DFT-r2SCAN gives ordered Sn0.2Ge0.1Si0.7 (space group #160) (-1.5% isotropic strain within the (0001) plane) a perpendicular strain ε⊥ along the (0001) normal of 0.637 %.
DFT-PBEsol gives Ru2Nb3C2N3 (space group Amm2) (remark: doubtful: it includes the strain energy of another functional's geometry) a heat of formation of -0.39 eV per atom.
PET-OMat-S (machine-learned potential) gives ordered W0.5Mo0.5N (space group #156) (-0.8% isotropic strain within the (0001) plane) a mean atomic volume of 10.1 Å³ per atom.
DFT-PBE predicts that a free-standing 2D crystal of BiSb3Se2Te4 has a calculated lowest direct bandgap of 0.979 eV.
DFT (LDA) gives ScMn2AlC (space group #123) (AFM, alternating (100) planes) a density of states N(E) averaged over approximately EF ± 0.4 eV of 1.024 states/eV per atom and a maximum spin magnetic moment on a single atom of 0.181 Bohr magnetons.
LAK predicts that MoPBr (space group P-6m2) has a density of states N(E) averaged over approximately EF ± 0.2 eV of 1.101 states/eV per atom.
PBEsol+U gives monoclinic NiWO4 (in the ferromagnetic phase) a maximum spin magnetic moment on a single atom of 1.750 Bohr magnetons. In the lab, NiWO4 (P2/c) shows an ordered moment of 2.25 μB (for Ni, by neutron diffraction, on a single crystal).
DFT-PBEsol gives ZnS2O5 (space group #60) a heat of formation of -1.21 eV per atom.